Calculations on trigonal La<sub>3</sub>In<sub>2</sub>Ga intermetallic (P-3m1, trigonal) ((11-20)-plane biaxial strain: +1.6%, cell clamped out of plane) with DFT-LDA yield a density of states within about 0.2 eV of the Fermi level of 0.598 states/eV per atom.
With r2SCAN+SOC, we obtain for β-MoGe<sub>2</sub> (I4/mmm, tetragonal) a volume of 15 Å³ per atom. Experimentally, MoGe2 (Pnma) has a volume of 15.65 Å³/atom (diffraction).
Calculations on trigonal Nb<sub>10</sub>Pb<sub>7</sub> intermetallic (P-31m, trigonal) with PET-MAD-S 1.6 (machine-learned potential) yield a shear modulus (Hill average) of 53.82 GPa, a Young's modulus (Hill average) of 139.1 GPa, an elastic constant C11 of 189.3 GPa, an elastic constant C12 of 88.88 GPa, an elastic constant C13 of 73.48 GPa and an elastic constant C33 of 158.6 GPa.
Calculations on Zr3Rh2Ga4 (P-6) with rVV10 yield a volume of 18 Å³ per atom.
With r2SCAN+D3(BJ), we obtain for orthorhombic C<sub>16</sub>H<sub>8</sub>O<sub>3</sub> (P2<sub>1</sub>2<sub>1</sub>2<sub>1</sub>, orthorhombic) a volume of 10 Å³ per atom.
Calculations on hexagonal WAu<sub>5</sub> intermetallic (P-62m, hexagonal) (+1.2% biaxial strain parallel to (0001)) with PET-OMAD-S (machine-learned potential) yield an energy relative to the unstrained cell of 4.281 meV/atom and a mean in-plane stress, positive in tension of 3.603 GPa.
Calculations on Mg3STe2 (Imm2) with r²SCAN yield a hole mass (harmonic mean over directions) of 0.703 m_e, a shear modulus (Hill average) of 16.05 GPa, a Young's modulus (Hill average) of 42.91 GPa, a Poisson's ratio (Hill average) of 0.337 and a longitudinal speed of sound in a polycrystal of 4.396 km/s.
With HSE, we obtain for Mg3MoN4 (Pmn21) (-0.75% biaxial strain in the (010) plane) a volume of 13 Å³ per atom.
With GGA-PBEsol, we obtain for CaZrN2 (I-42d) (remark: doubtful: the cell is unstable against strain in DFT) an elastic constant C11 of 220.5 GPa, an elastic constant C12 of 71.98 GPa, an elastic constant C13 of 91.66 GPa, an elastic constant C33 of 62.58 GPa and an elastic constant C44 of 57.06 GPa.
Calculations on monoclinic Cu<sub>5</sub>Co<sub>3</sub>Ni<sub>6</sub> intermetallic (Cm, monoclinic) with PET-OMat-S (machine-learned potential) yield a shear modulus (Hill average) of 70.55 GPa, a Young's modulus (Hill average) of 187.1 GPa, a Poisson's ratio (Hill average) of 0.326, a longitudinal speed of sound in a polycrystal of 5.506 km/s, a transverse speed of sound in a polycrystal of 2.799 km/s and an elastic Debye temperature of 418.0 K.
With r²SCAN, we obtain for hexagonal Ta<sub>2</sub>N (P-31m, trigonal) (-1.5% biaxial strain parallel to (0001)) a calculated band gap of 0.0 eV. Experiment gives unstrained Ta2N (hexagonal, P63/mmc) a band gap of 0 eV (metallic, no gap).
With PET-OMat-S (machine-learned potential), we obtain for tetragonal Mo<sub>2</sub>RuSiN<sub>2</sub> (P4mm, tetragonal) a formation energy of -0.3 eV per atom.
Calculations on monoclinic Zr<sub>4</sub>SSe<sub>6</sub>Te (Cm, monoclinic) with r2SCAN+D3(BJ) yield a mean distance from the Zr site to its 6 nearest neighbours of 2.721 Å.
With r2SCAN+D3(BJ), we obtain for monoclinic C<sub>7</sub>H<sub>3</sub>F<sub>2</sub>As (P2<sub>1</sub>/m, monoclinic) (4 GPa) a calculated band gap of 2.0 eV.
With HSE, we obtain for VB3 (R-3m) a calculated band gap of 0.0 eV.
Calculations on monoclinic potassium titanium vanadium fluoride (K<sub>4</sub>TiVF<sub>10</sub>) (C2/m, monoclinic) with N12 yield a net magnetic moment of 0.2 μB per atom.
Calculations on Rb3KCd2Pb2 (Pm) with r²SCAN yield a bulk modulus of 13 GPa.
With PBEsol+DMFT, we obtain for PtPdSi2 (P4/mmm) a largest lasting moment of a d shell in the paramagnet of 0.014 μB, a largest instantaneous moment of a d shell of 0.752 μB and a mass enhancement of the quasiparticles of 1.005.
Calculations on rhombohedral tin manganese telluride (Sn<sub>2</sub>MnTe<sub>4</sub>) (R-3m, rhombohedral) with vdW-DF-cx (remark: doubtful: it includes the strain energy of another functional's geometry) yield a formation energy of -0.2 eV per atom.
With DFT-LDA, we obtain for RbK2Cu3As2 (R-3m) (remark: doubtful: it includes the strain energy of another functional's geometry) a formation energy of -0.3 eV per atom.
Calculations on Cu3TaS3Te (R3m) (+2% uniaxial strain along [1-100]) with MACE-MPA-0 (machine-learned potential) yield a volume of 23 Å³ per atom.
Calculations on monoclinic potassium mercury selenide (K<sub>2</sub>HgSe<sub>2</sub>) (C2/m, monoclinic) with PBEsol+D3 yield a calculated smallest direct gap of 1.716 eV.
With HSE, we obtain for rhombohedral Al<sub>7</sub>NP<sub>3</sub>As<sub>3</sub> (R3m, rhombohedral) a calculated band gap of 0.9 eV.
Calculations on V6SnSb (Pm-3) with SevenNet-0 (machine-learned potential) yield a formation energy of -0.1 eV per atom.